KPdIn [F-43m, No. 216]
functional: PBE+SOC
density of states within about 0.2 eV of the Fermi level: 0.529 states/eV per atom

indium(III) telluride (In2Te3), 2D slab, with the lattice vectors of Sb2Te3
functional: HSE06+D3(BJ)
electron affinity: 3.90 eV

Li2MnV3O8 [R3m, No. 160]
functional: GGA-PBE
remark: doubtful: the gap is so narrow that the bands may be inverted
hole mass (harmonic mean over directions): 2.480 m_e

BeZn2SSe2 [P3m1, No. 156]
functional: r2SCAN+D3(BJ)
hole mass (harmonic mean over directions): 0.359 m_e

ZrWN2 [P-6m2, No. 187]
functional: PET-OMat-S (machine-learned potential)
formation energy: -0.87 eV/atom

γ-gallium selenide [R3m, No. 160], biaxially strained by -0.75% in the (0001) plane
functional: PBE+D3(BJ)
volume: 24.3 Å³/atom
lab value: unstrained GaSe (P63/mmc): volume 24.24 Å³/atom (diffraction)

ZrHfSiO6 [P2, No. 3], +4.5% [010] uniaxial strain, lateral dimensions fixed
functional: LDA
mean electron effective mass: 0.64 m_e

ordered Ga0.5Al0.5 [R-3m, No. 166]
functional: PBE+D3(BJ)
computed band gap: 0.00 eV

ordered InTe0.5S0.5 [P4/mmm, No. 123]
functional: GGA-PBE
remark: doubtful
mean Fermi velocity: 6.991 10⁵ m/s

1T-niobium ditelluride [P-3m1, No. 164]
functional: optB86b-vdW
remark: without LO-TO splitting
highest zone-center phonon frequency: 256 cm-1
lab value: NbTe2 (monoclinic distorted 1T, C2/m): highest zone-centre phonon 254.1 cm⁻¹ (Raman spectroscopy)

Cs2BaPbCl6 [P4/mmm, No. 123], pressurized to 2 GPa
functional: GGA-PBE
hole mass (harmonic mean over directions): 0.326 m_e

CrVO4-type iron phosphate
functional: revTPSS
remark: doubtful: the average over energy may be far from the value at the Fermi level itself, and can even change the other way
density of states within about 0.4 eV of the Fermi level: 0.120 states/eV per atom
spin polarisation near the Fermi level: -14.06 %